As measured, CdS (P63mc) has a shear modulus of 15 GPa, a Young's modulus of 42 GPa, a Poisson's ratio of 0.38 (hexagonal, 293 K, polycrystal average from single-crystal data), a C11 of 84.31 GPa (hexagonal, single crystal, 298 K), a C12 of 52.08 GPa (B4 (α-ZnS type), 300 K) and a C13 of 46.38 GPa (hexagonal, single crystal). With revTPSS, we obtain for greenockite (CdS) a G_iso of 15.1 GPa, an effective isotropic Young modulus Y of 41.6 GPa, an isotropic Poisson ratio ν of 0.375, an elastic stiffness constant C11 of 77.1 GPa, an elastic stiffness constant C12 of 48.0 GPa and an elastic stiffness constant C13 of 41.4 GPa.

In the lab, Eu3S4 (I-43d) shows a = 8.533 Å (Th3P4 type). Calculations on Eu3S4 [#220] with PBE0 yield a cell length a of 8.565 Å.

As measured, CuCrO2 (R-3m) has a bulk modulus of 156.7 GPa (powder, high-pressure X-ray diffraction). Calculations on delafossite CuCrO2 with PBE+D3, Reuss's bound, as under hydrostatic pressure yield a B0 of 134 GPa.

Experimentally, Cs2Hg6S7 (P42nm) has a band gap of 1.64 eV (direct). Calculations on Cs2Hg6S7 [#102] with DFT-HSE06 yield a computed direct band gap of 1.41 eV.

As measured, ScIr2 (Fd-3m) has a formation enthalpy of -198.9 kJ/mol (powder, direct synthesis calorimetry). Calculations on C15 ScIr2 [Fd-3m] with DFT-r2SCAN yield an E_f of -0.8 eV/atom.

Calculations on ZnB12O14(OH)10 [#14] (structure from r2SCAN with the rVV10 vdW correction) with B3LYP yield a computed energy band gap of 8.2 eV.

With GLLB-SC, we obtain for Tl4Nb2S11 [#2] (structure from r2SCAN with the rVV10 vdW correction) a computed direct band gap of 2.05 eV.

Calculations on L10 TiAl with revTPSS yield a Ti spin moment of 0.00 Bohr magnetons.